First-principles data

Experiment gives RuSi (P213) a band gap of 0.26 eV (electrical transport). SCAN+rVV10 predicts that RuSi (R-3m) has a computed energy gap of 0.00 eV.
GGA-PBEsol predicts that ZnPbHg2SeTe3 (Pmm2) has a volume per atom of 33.0 Å^3/atom.